DFT results

Formula  Space group  Case  Theory  Calculated band-gap energy [eV]  measured
Ba₃Nb₂O₈  C2  -  r²SCAN  5.2  -
NaCu₂NbS₄  Ama2  -  HSE  2.6  -
SrGeN₂  Cmce  -  r²SCAN  2.1  -
CrS  I4/m  -  HSE  0.4  -
ZrSnSe4  Imm2  -  optB86b-vdW  0.0  -
double perovskite Sr₂AlTaO₆  -  -  HSE  5.2  -
Cs₂Se  P4/mmm  -  rev-vdW-DF2  0.6  -
CaLa₂Si₂  P4/mbm  -  r2SCAN+rVV10  0.0  -
BaMgO2  P3121  -  HSE  4.8  -
Rb₂AgTaS₄  Fddd  -  HSE06 with spin-orbit coupling  3.5  -
Ba₂IrO₄  I4/mmm  -  HSE06+D3  0.0  Ba2IrO4 (I4/mmm): band gap = 0.11 eV (film, 295 K, optical absorption edge)
SrCaS₂  P4/mmm  -  HSEsol  3.3  -
Cs₄Ag₃InTe₄Cl₂  C222  -  HSE  1.7  -
BiCd₄O(BO₃)₃  Cm  -  r²SCAN  2.7  -
Li4RuO5  I4/m  -  r²SCAN  0.2  -
Zn2TeS  Pmc21  -  DD-RSH-CAM with spin-orbit coupling  2.5  ZnS0.5Te0.5 (alloy): band gap = 2.36 eV
Hf₂BrCl₅  Amm2  NM calculation  r2SCAN+rVV10  0.2  -
Rb3NaO  Pm-3m  -  HSE  0.4  -
Na₄VO₄F  P2₁  -  HSE  5.8  -
ferroelectric alpha-K₂ZnBr₄  -  -  HSEsol  4.9  -
Na2Ti(BO3)2  R-3m  -  r2SCAN+rVV10  2.4  -
α-SrSi₂  -  -  r2SCAN+rVV10  0.0  band gap = 0.04 eV (polycrystal, electrical transport)
Li₂MgTiO₄  P4₁22  -  DD-r2SCANH  6.1  -
PdCuSn  P6̄2m  -  r²SCAN  0.0  -